formula	symmetry	case	method	remark	highest-frequency Γ mode without LO–TO splitting [cm⁻¹]	measured
orthorhombic TiMoGe2Si2	Amm2, orthorhombic	under uniaxial strain of +2% in the [001] direction	CHGNet 0.3.0 (machine-learned potential)	without LO-TO splitting	260	-
cubic barium fluorosilicate (BaSiF6)	Fm-3m, cubic	+4.5% (001) biaxial strain	r2SCAN meta-GGA	without LO-TO splitting	702	-
orthorhombic Mg2CdHgS2Se2	Pmm2, orthorhombic	+3% (010) biaxial strain	r2SCAN meta-GGA	without LO-TO splitting	303	-
cubic NaMoTl2F6	Fm-3m, cubic	+1% (111) biaxial strain	PET-OMat-S (machine-learned potential)	without LO-TO splitting	488	-
orthorhombic ScPdAg	Cmcm, orthorhombic	under +1.5% shear between [010] and [100]	PET-MAD-S 1.6 (machine-learned potential)	without LO-TO splitting	222	-
orthorhombic Pd6CuAu2Zn3	Cmmm, orthorhombic	at 10 GPa	GGA-PBEsol	without LO-TO splitting	252	-
orthorhombic Ir6Zn3Al2Ga	Immm, orthorhombic	under +3.6% shear between [001] and [010]	SevenNet-l3i5 (machine-learned potential)	without LO-TO splitting	331	-
monoclinic K2CaSn2S4	C2/m, monoclinic	-	r2SCAN meta-GGA	without LO-TO splitting	316	-
rhombohedral Ga2SbSe	R-3m, rhombohedral	-	PET-OMat-S (machine-learned potential)	without LO-TO splitting	147	-
orthorhombic RuPdZnGa	Pmmm, orthorhombic	-	PET-OMAD-S (machine-learned potential)	without LO-TO splitting	251	-
Ba3As2P4N8O6	P-1	-	r2SCAN meta-GGA	without LO-TO splitting	1181	-
hexagonal BaNi3Ga2	P6/mmm, hexagonal	-	MACE-MPA-0 (machine-learned potential)	without LO-TO splitting	179	-
infinite-layer CaCuO2	-	under uniaxial strain of -1.5% in the [110] direction	HSE06 hybrid DFT	without LO-TO splitting	620	CaCuO2 (infinite-layer, P4/mmm): highest zone-centre phonon = 573 cm⁻¹ (film, 300 K, infrared reflectivity)
orthorhombic magnesium ditelluride (MgTe2)	Pnnm, orthorhombic	-	PET-OMAD-S (machine-learned potential)	without LO-TO splitting	237	-
ZrNi2P2	I4/mmm	+0.5% biaxial strain in the (100) plane	GGA-PBEsol	without LO-TO splitting	433	-
hexagonal CsAcS2	P63/mmc, hexagonal	-	r2SCAN meta-GGA	without LO-TO splitting	249	-
Cd2Zn3Se3Te2	R3m	-	Stillinger-Weber (force field)	without LO-TO splitting	312	-
PbZn3Se3Te	R3m	-	DFT-LDA	without LO-TO splitting	229	-
trigonal calcium perrhenate (CaRe2O8)	P-3m1, trigonal	-	rVV10	without LO-TO splitting	980	-
Ni2Co3Pd	P-6m2	-1% biaxial strain in the (11-20) plane	PET-OMat-S (machine-learned potential)	without LO-TO splitting	294	-
BaSrSbCl	R3m	-	r2SCAN meta-GGA	without LO-TO splitting	132	-
tetragonal Hf2Pd3Ag	P4mm, tetragonal	+1% [001] uniaxial strain, lateral dimensions fixed	r2SCAN meta-GGA	without LO-TO splitting	180	-
trigonal Li2ZrP2	P-3m1, trigonal	-	r2SCAN meta-GGA	without LO-TO splitting	426	-
Sr3Ca3GeO8	C2/m	+3% biaxial strain in the (001) plane	r2SCAN meta-GGA	without LO-TO splitting	528	-
orthorhombic Zr5Ga	Cmmm, orthorhombic	-	PET-OMat-S (machine-learned potential)	without LO-TO splitting	186	-
cubic LaFeF6	Fm-3m, cubic	+1.6% (110) biaxial strain	HSE06 hybrid DFT	without LO-TO splitting	596	-
trigonal Nb2W2RuC5	P3m1, trigonal	-	GGA-PBEsol	without LO-TO splitting	735	-
1T-hafnium disulphide	-	+1.5% (0001) biaxial strain, out-of-plane dimension fixed	rev-vdW-DF2	without LO-TO splitting	317	unstrained HfS2 (1T, P-3m1): highest zone-centre phonon = 337.4 cm⁻¹ (single crystal, 300 K, Raman scattering)
cubic Ru4Zn3NiP4	P-43m, cubic	-	HSEsol	without LO-TO splitting	406	-
orthorhombic cobalt diboride (CoB2)	Pmmn, orthorhombic	-	r2SCAN meta-GGA	without LO-TO splitting	759	-
monoclinic Cs2WO2S2	C2/c, monoclinic	-	GGA-PBEsol	without LO-TO splitting	887	-
tetragonal HfLu2Au	P4/mmm, tetragonal	-	GGA-PBEsol	without LO-TO splitting	112	-